Simulation summary

BaPbHf2O6 (P4/mmm)
functional: LDA
calculated VBM–CBM gap: 3.42 eV

Ba2ZrTiO6 (P4/mmm), -2% uniaxial strain along [001]
functional: optB88-vdW
calculated VBM–CBM gap: 2.20 eV
experiment: unstrained Ba2ZrTiO6 (alloy, Pm-3m): band gap = 3.3 eV (diffuse reflectance)

ZrGeSi2O8 (P2/m), +2% biaxial strain in the (100) plane
functional: PBE0@PBE
calculated VBM–CBM gap: 4.24 eV

In3GaSe2S2 (P3m1), -3% biaxial strain in the (0001) plane
functional: HSE06@PBE
calculated VBM–CBM gap: 1.90 eV

In3AlP3As (P3m1), +1.5% uniaxial strain along [0001], other dimensions held
functional: r2SCAN
calculated VBM–CBM gap: 0.90 eV

h-BN (P63/mmc), +3% uniaxial strain along [0001], other dimensions held
functional: GW (G0W0@PBE)
calculated VBM–CBM gap: 5.33 eV
experiment: unstrained BN (h-BN, P63/mmc): band gap = 5.97 eV (approximate)

ordered GaTe0.5Se0.5 (P3m1), at 4 GPa
functional: PBE+D3
calculated VBM–CBM gap: 0.32 eV
experiment: GaTe0.5Se0.5 (alloy, monoclinic, C2/m): band gap = 1.8 eV (nanostructure, photoluminescence)

tetragonal SiS2 (I-42d), -4.5% uniaxial strain along [100], other dimensions held
functional: r2SCAN
calculated VBM–CBM gap: 3.23 eV

ordered InBr0.5I0.5 (Cm), -2% biaxial strain in the (001) plane
functional: HSE06@PBE
calculated VBM–CBM gap: 0.99 eV

InGe2BiSe5 (P3m1)
functional: HSEsol
calculated VBM–CBM gap: 0.00 eV

orthorhombic tridymite (SiO2) (C2221), +4.5% uniaxial strain along [010], other dimensions held
functional: revPBE+D3(BJ)
calculated VBM–CBM gap: 5.93 eV
experiment: unstrained SiO2 (quartz, P3121): band gap = 9.0 eV (approximate)

InGaO3 (R3c)
functional: LDA
calculated VBM–CBM gap: 1.86 eV
experiment: InGaO3 (β-Ga2O3 type, C2/m): band gap = 3.3 eV (approximate)